First-principles data

* 9R-ZnS (R3m, rhombohedral): r²SCAN volume 20 Å³ per atom; vs experiment: ZnS (10-layer polytype, P63mc): volume 19.76 Å³/atom (diffraction)
* PtMn (P4/mmm), -0.8% uniaxial strain along [001]: MACE-MPA-0 (machine-learned potential) volume 15 Å³ per atom; vs experiment: unstrained PtMn (P4/mmm): volume 14.66 Å³/atom (diffraction)